Simulation summary

According to r2SCAN+U+rVV10, manganese(III) arsenate [C2/c] has a maximum local magnetic moment of 3.32 μ_B, a magnetisation μ0M of 0.67 T and a min(E_non-FM) − EFM of 3 meV per magnetic atom.
According to r2SCAN+D4, Sb2HCl5 [Pm] has a net spin moment of 0.00 μB per atom.
According to r2SCAN, CoPt4SnSe12 [C2/m] has a net spin moment of 0.00 μB per atom.
At the r2SCAN+rVV10 level, WTe2 [C2/m] shows a net spin moment of 0.00 μB per atom.
At the PBE level, Ca3Bi [P6_3/mmc] shows a cell volume per atom of 33.7 Å³/atom.
According to r2SCAN+U+rVV10, Cs2NbVBr6 [P-3m1] has a ΔHf of -1.45 eV/atom.
According to r2SCAN, orthorhombic Sr2Si [Pnma] has a ΔHf of -0.46 eV/atom. When Sr2Si (Pnma) is measured, the formation enthalpy is -119.1 kJ/mol (powder, 298 K, Knudsen effusion mass spectrometry and weight loss).
According to r2SCAN, LiZrIrSn [P6_3mc] has a density ρ of 9.41 g/cm³, an energy relative to the most stable decomposition products of 239 meV atom⁻¹, a cohesive energy Ec of 5.02 eV/atom and a DOS at EF of 0.28 per eV per atom.
According to r2SCAN+U, α-silver vanadium trioxide has a ΔHf of -1.73 eV/atom.
According to PBEsol against the same mixture, La2O2I [P4/nmm] (compare: mixture) has an E(compound) − E(competing-phase mixture) in PBEsol of 42 meV atom⁻¹.
According to HSE06, rubidium hexafluorobismuthate [R-3] has a computed smallest direct band-gap energy Eg,dir of 5.57 eV, a density ρ of 4.61 g/cm³ and an energy relative to the most stable decomposition products of -154 meV atom⁻¹.
At the r2SCAN+rVV10 level, Na2GeS3 [Cc] shows a G-modulus of 9 GPa and a Young's modulus E of 24 GPa.